{"compound": "hexagonal intermetallic CrPt3", "space_group": "P6_3/mmc", "method": "MACE-MPA-0 (machine-learned potential)", "ΔEf [eV per atom]": -0.23}
{"compound": "orthorhombic palladium phosphide Pd2P", "space_group": "Cmc2_1", "system": "Te-on-P substitution (TeP) (9-fold site), 25% Te", "method": "HISS", "electronic DOS in a window of about ±0.4 eV centered on the Fermi energy [states/eV per atom]": 0.233}
{"compound": "(110) monoclinic intermetallic V10Co surface", "space_group": "C2/m", "system": "7.7 Å film", "method": "r2SCAN", "nearest-neighbor distance averaged over all atoms [angstrom]": 2.365, "vertical distance between the film's topmost and bottommost nuclei [angstrom]": 7.064, "shortest interatomic distance [angstrom]": 2.140}
{"compound": "GeO2", "space_group": "I-4", "system": "Sb substituting for Ge, 1 in 12", "method": "MS2", "total spin moment per cell [μ_B]": 1, "largest local magnetic moment (spin contribution) [μ_B]": 0.222}
{"compound": "rhombohedral ordered Hg0.5Mg0.5Te", "space_group": "R3m", "method": "HSE06@PBE", "calculated energy gap [eV]": 0.95}
{"compound": "monoclinic iron rhodium sulfide FeRhS4", "space_group": "P2_1/c", "method": "v2-sregTM", "electronic DOS in a window of about ±0.4 eV centered on the Fermi energy [states/eV per atom]": 0.652}
{"compound": "Ti2Mn3Te4", "space_group": "Cm", "method": "r2SCAN", "remark": "doubtful", "net magnetic moment μ [μ_B/atom]": 0.97}
{"compound": "monoclinic iridium platinum germanide Ir3PtGe4", "space_group": "Pm", "system": "As-on-Ge substitution (AsGe) (next to 4 Ir and 2 Pt), 1 in 16", "method": "HSE06", "energy of substitution [eV]": 0.00}
{"compound": "orthorhombic Pb2GeO4", "space_group": "Pmc2_1", "method": "HSE06", "calculated energy gap [eV]": 1.08}
{"compound": "rhombohedral intermetallic Lu3Pd4", "space_group": "R-3", "method": "r2SCAN", "unit-cell edge length a [angstrom]": 12.87, "c lattice constant [angstrom]": 5.654}
{"compound": "(010) orthorhombic intermetallic NbW surface", "space_group": "Cmmm", "system": "4.5 Å film", "method": "LDA+SOC", "work function Φ [eV]": 4.79}
{"compound": "full-Heusler MnCu2In", "method": "AM05", "atomic volume [Å3/atom]": 14.2, "observed": "volume = 14.80 Å³/atom (diffraction)"}